Computed values

La5S4Cl [I4/m] / r2SCAN meta-GGA / bulk modulus B0: 79 GPa
CsInSn2Te6 [P-31m] / r2SCAN+rVV10 / density: 4.94 g/cm^3 / decomposition energy (negative if stable): 90 meV atom⁻¹ / crystal binding energy relative to isolated atoms: 2.93 eV atom⁻¹
AgIrF6 [R-3] / r2SCAN+rVV10 / ΔHf: -1.61 eV atom⁻¹
PbBiO2Cl [I4mm] / HSE06+D3 / theoretical Eg: 2.80 eV [observed: PbBiO2Cl (alloy, I4/mmm): band gap 2.4 eV (absorption edge in diffuse reflectance at ambient pressure)]
Cs2HgCl4 [P21/m] / r2SCAN+rVV10 / ΔHf: -1.73 eV atom⁻¹
Ta5GaB2 [I4/mcm] / DFT (PBE) / density: 14.30 g/cm^3 / decomposition energy (negative if stable): 6 meV atom⁻¹ / crystal binding energy relative to isolated atoms: 7.48 eV atom⁻¹ / Fermi-level density of states: 0.46 per eV per atom
Laves phase Ti2Ni3Si / r2SCAN meta-GGA / modulus of rigidity (G): 107 GPa / Young's modulus (Y): 272 GPa
Cu4Ni3O7 [P1] / r2SCAN meta-GGA / maximum on-site magnetic moment: 1.52 μ_B / saturation magnetisation μ_0M_s: 0.00 T